Simulation summary

[DFT-PBEsol] monoclinic Ti5Na2O11 (C2/m): volume = 11.3 Å³ per atom
[DFT-r2SCAN] trigonal Mg12C15H16Br24 (P3): volume = 18.6 Å³ per atom
[DFT-r2SCAN] tetragonal Pt4NaSi3 (P4/mmm): volume = 16.1 Å³ per atom
[DFT-r2SCAN] orthorhombic dipotassium cyanurate (K2C3O3N3H) (Cmcm): volume = 12.4 Å³ per atom; vs expt.: volume = 12.45 Å³/atom (293 K, diffraction)